DFT results

We ran r²SCAN+rVV10 on L12 lanthanum tristannide (space group #221) and found that its atomic volume is 27.2 A^3/atom. Experiment gives it a volume of 27.17 Å³/atom (diffraction).
We ran r2SCAN on Li8TaNb7O24 (space group #146) and found that its atomic volume is 11.1 A^3/atom.